Task: estimate the DFT (PBE) result for orthorhombic GeNi2Si in No. 26.
Answer: volume 13 Å³ per atom

Q: What does DFT (r2SCAN) give for orthorhombic B2CoW2 in No. 71?
A: The volume is 10 Å³ per atom.
When it is measured, the volume is 10.26 Å³/atom (diffraction).

Q: What does MACE-MPA-0 (machine-learned potential) give for orthorhombic Ge2NiPd in No. 31?
A: The volume is 15 Å³ per atom.

Q: What does PET-OMat-S (machine-learned potential) give for trigonal N2TaW in No. 156?
A: The volume is 13 Å³ per atom.

Task: estimate the MACE-MPA-0 (machine-learned potential) result for orthorhombic BaO12SrTe4 in No. 38.
Answer: volume 15 Å³ per atom

Task: estimate the DFT (r2SCAN) result for wurtzite AsGa in No. 186.
Answer: volume 23 Å³ per atom
In experiments on AsGa (F-43m), the volume is 22.59 Å³/atom (diffraction).

Task: estimate the MACE-MPA-0 (machine-learned potential) result for IrNi2Au in Pmmm.
Answer: volume 14 Å³ per atom

Task: estimate the SevenNet-0 (machine-learned potential) result for orthorhombic O4SiSn in No. 65.
Answer: volume 10 Å³ per atom